DFT results

Calculations on LiMg2GaTe4 (I-42m) (temperature: 300) with r2SCAN yield a phonon thermal conductivity κph in the direction where it is highest, from the Boltzmann equation with r2SCAN at 300 K of 8.39 W m⁻¹ K⁻¹, a κL (avg., isotopically pure, 300 K, r2SCAN-BTE) of 7.24 W m⁻¹ K⁻¹, a proportion of heat-carrying phonon scattering due to four-phonon interactions in an r2SCAN BTE calculation at 300 K of 14.5 %, a phonon MFP at 50% of cumulative κL at 300 K from the Boltzmann transport equation with r2SCAN of 175.0 nm, a r2SCAN-BTE κl ∥ a at 300 K of 6.39 W m⁻¹ K⁻¹ and a phonon thermal conductivity along b at 300 K from r²SCAN Boltzmann transport calculations of 6.39 W m⁻¹ K⁻¹. Calculations on AlNbO4 (aluminum niobate) (I41md) (temperature: 300) with r2SCAN yield a phonon thermal conductivity κph in the direction where it is highest, from the Boltzmann equation with r2SCAN at 300 K of 6.93 W m⁻¹ K⁻¹, a κL (avg., isotopically pure, 300 K, r2SCAN-BTE) of 6.38 W m⁻¹ K⁻¹, a proportion of heat-carrying phonon scattering due to four-phonon interactions in an r2SCAN BTE calculation at 300 K of 12.7 %, a phonon MFP at 50% of cumulative κL at 300 K from the Boltzmann transport equation with r2SCAN of 10.8 nm, a r2SCAN-BTE κl ∥ a at 300 K of 6.93 W m⁻¹ K⁻¹ and a phonon thermal conductivity along b at 300 K from r²SCAN Boltzmann transport calculations of 6.93 W m⁻¹ K⁻¹. In experiments on AlNbO4 (C2/m), the thermal conductivity is 2 W/(m K) (polycrystal, 90.6% dense, 298 K, laser flash with DSC heat capacity). With r2SCAN, we obtain for Zn2GaO2N (R3m) (temperature: 300) a phonon thermal conductivity κph in the direction where it is highest, from the Boltzmann equation with r2SCAN at 300 K of 48.15 W m⁻¹ K⁻¹, a κL (avg., isotopically pure, 300 K, r2SCAN-BTE) of 47.26 W m⁻¹ K⁻¹, a proportion of heat-carrying phonon scattering due to four-phonon interactions in an r2SCAN BTE calculation at 300 K of 8.9 %, a phonon MFP at 50% of cumulative κL at 300 K from the Boltzmann transport equation with r2SCAN of 165.8 nm, a r2SCAN-BTE κl ∥ a at 300 K of 48.15 W m⁻¹ K⁻¹ and a phonon thermal conductivity along b at 300 K from r²SCAN Boltzmann transport calculations of 48.15 W m⁻¹ K⁻¹. Calculations on delafossite copper gallium oxide (R-3m) (temperature: 300) with r2SCAN yield a phonon thermal conductivity κph in the direction where it is highest, from the Boltzmann equation with r2SCAN at 300 K of 41.89 W m⁻¹ K⁻¹, a κL (avg., isotopically pure, 300 K, r2SCAN-BTE) of 30.10 W m⁻¹ K⁻¹, a proportion of heat-carrying phonon scattering due to four-phonon interactions in an r2SCAN BTE calculation at 300 K of 14.8 %, a phonon MFP at 50% of cumulative κL at 300 K from the Boltzmann transport equation with r2SCAN of 120.1 nm, a r2SCAN-BTE κl ∥ a at 300 K of 23.39 W m⁻¹ K⁻¹ and a phonon thermal conductivity along b at 300 K from r²SCAN Boltzmann transport calculations of 23.39 W m⁻¹ K⁻¹.